Computed values

PbSiGe2 in C2/m, monoclinic, +3% uniaxial strain along [010] by HSEsol → theoretical band gap 0.00 eV
strontium scandate in Ama2, orthorhombic, +1% biaxial strain in the (010) plane by MN15-L → theoretical band gap 3.19 eV
SrCa5Sb3At3 in Cm, at 6 GPa by TASK → theoretical band gap 1.73 eV
KBr2 in C2/m, +4.5% biaxial strain in the (100) plane by r2SCAN (remark: doubtful: this method may have relaxed the cell to another structure than the given one) → theoretical band gap 2.46 eV
ScGaAl2N4 in Cmmm, orthorhombic, +1.5% uniaxial strain along [100] by HSE06 → theoretical band gap 3.42 eV
elemental silver, +1.6% uniaxial strain along [111], other dimensions held by HSE06 → theoretical band gap 0.00 eV; vs measured: unstrained Ag (Fm-3m): band gap = 0 eV (a metal, no gap)
Hf2InN in P6_3/mmc, hexagonal by HSE06 → theoretical band gap 0.00 eV
PtS2 in C2/m by sX-LDA → theoretical band gap 0.56 eV; vs measured: PtS2 (P-3m1): band gap = 0.95 eV
Mo5PtAl2 in P-4m2, tetragonal by r2SCAN → theoretical band gap 0.00 eV
Cu2SiSe3 in Imm2 by AM05 → theoretical band gap 0.00 eV
Cu2Zn3 in P-3m1 by HSE03 → theoretical band gap 0.00 eV
cooperite (platinum monosulfide) by HSEsol → theoretical band gap 1.60 eV; vs measured: optical gap = 0.8 eV (tetragonal, B17, polycrystal)
BiSbTe in C2/m, monoclinic, at 1 GPa by HSE06+D3(BJ) → theoretical band gap 0.00 eV
GaSc4N5 in I-4, tetragonal by optPBE-vdW → theoretical band gap 2.68 eV
ScInAl2N4 in P2/m, monoclinic by M06 → theoretical band gap 3.84 eV
Ti3GaC in Pm-3m, cubic by SG4 → theoretical band gap 0.00 eV
Rb4H4TeS3 in Cm, monoclinic by PBEsol → theoretical band gap 1.17 eV
Fr2K2OBr2 in I4/mmm, tetragonal, on the lattice of Fr2K2OI2 by LDA → theoretical band gap 0.89 eV
Al2BP3 in I-4m2 by GLLB-SC → theoretical band gap 1.68 eV
AlGa3PAsSb2 in Pm, monoclinic by HSE03 → theoretical band gap 0.64 eV
Mg3Hf2TiIr3Al3 in Imm2, orthorhombic by HSE06 → theoretical band gap 1.55 eV
CoAuCu in P3m1, trigonal by HISS → theoretical band gap 0.00 eV
pyrochlore Lu2V2O7, at 3 GPa by PBEsol → theoretical band gap 0.00 eV
Cs2KRhCl6 in Fm-3m, cubic by HSE06 → theoretical band gap 3.45 eV
Ba3CaSe4 in P4/mmm, tetragonal by HSE06 → theoretical band gap 2.77 eV
InAl2N3 in P3m1, trigonal, -1% uniaxial strain along [0001] by HSE06 → theoretical band gap 2.41 eV
ZrMnPt in P4/nmm by PBEsol+DMFT (remark: not the ground state) → theoretical band gap 0.00 eV
WVPd4 in P4/mmm by SOGGA → theoretical band gap 0.00 eV
AgPt in P4/mmm, tetragonal, 3 + 3 superlattice by PBEsol → theoretical band gap 0.00 eV
Na2ZnGeSeS3 in Cm, monoclinic, on the lattice of Na2ZnSnSeS3 by B1WC → theoretical band gap 2.02 eV
HfZr3Sb2 in P1 by HSE06 → theoretical band gap 0.00 eV
Mg3ZnSe4 in Cmmm, orthorhombic by LDA → theoretical band gap 0.23 eV